[DFT (LDA)] AlBNP (Pmm2), -1% biaxial strain in the (010) plane: volume = 10.8 Å³/atom
[DFT (LDA)] W4C2SiGe (P-6m2): formation energy = 0.05 eV/atom
[DFT-PBEsol] hexagonal PtSn (remark: without LO-TO splitting): highest zone-center phonon frequency = 191 cm-1
[r2SCAN+D3(BJ)-ATM] GeO5Sr3 (P-43m): formation energy = -2.77 eV/atom
[DFT-r2SCAN] ZnTl2Se4 (I-42m): lowest optical phonon at the zone centre (negative if imaginary) = 44.02 cm⁻¹, mean lattice thermal conductivity at 300 K = 3.033 W/(m K), lattice thermal conductivity across the c axis at 300 K = 3.050 W/(m K), lattice thermal conductivity along the c axis at 300 K = 2.998 W/(m K), mean lattice thermal conductivity at 300 K with a single isotope of each element = 3.057 W/(m K)
[WC] AlTaW4 (Cmmm): calculated band gap = 0.00 eV
[DFT (LDA)] H4LiNa3Te4 (P1): mean electron effective mass = 0.38 m_e
[SOGGA] Al3BrHg3I2S3 (P31m): volume = 27.4 Å³/atom
[r2SCAN+D3(BJ)] 2H-vanadium ditelluride (remark: without LO-TO splitting): highest zone-center phonon frequency = 301 cm-1
[DFT-PBEsol] MgS2Zn (R3m), -4.5% (0001) biaxial strain: calculated band gap = 2.40 eV
[rigid-ion Morse (force field)] GeO6Sc2Zn (R3): lowest optical phonon at the zone centre (negative if imaginary) = 141.5 cm⁻¹
[DFT-r2SCAN] C6Si2TaW3 (P3m1): formation energy = 0.25 eV/atom
[r2SCAN+rVV10] S5Se3TiZr3 (P3m1) (remark: doubtful: the gap is so narrow that the bands may be inverted): mean electron effective mass = 0.32 m_e
[TASK] HfZrLi2 (P4mm), on the lattice of HfZrAg2: calculated band gap = 0.00 eV
[Stillinger-Weber (force field)] Cd3HgSe4 (P-43m): lowest optical phonon at the zone centre (negative if imaginary) = 83.32 cm⁻¹
[r2SCAN+rVV10] Pb3Te5Zn2 (R3m): lowest optical phonon at the zone centre (negative if imaginary) = 17.68 cm⁻¹
[DFT-HSE06] Ti5VAu2 (P-4m2): density of states within about 0.2 eV of the Fermi level = 0.461 states/eV per atom
[DFT-r2SCAN] Mg5O6Zn (P-3m1), pressure: 20 GPa: change in volume = -8.963 %
[DFT-r2SCAN] Pb6S2Se3Te (Amm2): hole mass (harmonic mean over directions) = 0.199 m_e
[DFT-r2SCAN] sodium gallate (R-3m), +3% biaxial strain parallel to (0001), zero out-of-plane strain: mean distance to the nearest neighbour = 2.139 Å, shortest distance from Na to its first shell of neighbours = 2.401 Å, longest distance from Na to its first shell of neighbours = 2.401 Å
[HSE03] MgAgScTe3 (Cm): transverse speed of sound in a polycrystal = 1.406 km/s, elastic Debye temperature = 145.7 K
[PBEsol+DMFT] RuY3Zn2 (P4/mmm): largest lasting moment of a d shell in the paramagnet = 0.057 μB, largest instantaneous moment of a d shell = 1.441 μB, mass enhancement of the quasiparticles = 1.023
[DFT-r2SCAN] ScZn2GaAl (Imm2): calculated band gap = 0.00 eV
[PET-OMAD-S (machine-learned potential)] Ge2La2Se (R-3m), pressure: 8 GPa: volume = 22.8 Å³/atom
[r2SCAN+rVV10] fluorite-type PtSn2 (Fm-3m): volume = 22.4 Å³/atom; vs measured: volume 22.19 Å³/atom (diffraction)
[GFN1-xTB (tight binding)] Ge9Pb (Cm): volume = 25.7 Å³/atom
[AM05] GePd6Si2 (P-6): volume = 14.1 Å³/atom
[SevenNet-0 (machine-learned potential)] L21 AlCo2Ta, -0.75% [110] uniaxial strain: energy relative to the unstrained cell = -0.307 meV/atom, uniaxial stress, positive in tension = 0.435 GPa
[BEEF-vdW] O10Ta3V (P1): hole mass (harmonic mean over directions) = 3.894 m_e, energy of mixing from Ta2O5 and V2O5 in the C2/c structure = 16.40 meV/atom
[PBEsol+DMFT] MnPt5 (P4/mmm) (remark: not the ground state): largest lasting moment of a d shell in the paramagnet = 3.856 μB, largest instantaneous moment of a d shell = 3.972 μB
[DFT-r2SCAN] F6PbPt (R-3) (remark: without LO-TO splitting): highest zone-center phonon frequency = 591 cm-1
[PET-OMAD-S (machine-learned potential)] Al3InN4 (Pm), +1% (010) biaxial strain: energy relative to the unstrained cell = 2.445 meV/atom, mean in-plane stress, positive in tension = 3.376 GPa